## LuTl3 (Pm-3m)
DFT-PBEsol results
atomic volume: 25.1 Å^3/atom
experiment: volume = 24.94 Å³/atom (diffraction)

## carbon dioxide (CO2) (R-3c), under 4 GPa
DFT (LDA) results
calculated band-gap energy: 6.50 eV

## Mo3As (Pm-3n), in the Cr3As lattice
DFT-r2SCAN results
mean nearest-neighbour distance: 2.334 angstrom
Mo-site bond length averaged over the 14 nearest neighbours: 2.635 angstrom

## Hf2MoPb (P4/mmm)
DFT-r2SCAN results
volumetric mass density: 13.49 g/cm^3
mean nearest-neighbour distance: 2.943 angstrom
cell parameter a: 3.530 angstrom
c: 6.522 angstrom
Pb-site bond length averaged over the 14 nearest neighbours: 3.227 angstrom

## Co2AuSn (P4/mmm), biaxially strained by -1% in the (100) plane
PBEsol+SOC results
calculated band-gap energy: 0.00 eV

## cobalt monoboride (CoB) (I41/amd)
DFT-HSE06 results
atomic volume: 7.5 Å^3/atom
experiment: CoB (Pnma): volume = 7.86 Å³/atom (diffraction)

## NaPtTl2F6 (I4/mmm)
DFT-r2SCAN results
density of states within about 0.2 eV of the Fermi energy: 0.511 states/eV per atom

## DyRuNi (Imma), biaxially strained by -3.6% in the (100) plane
PET-OMat-S (machine-learned potential) results
atomic volume: 15.9 Å^3/atom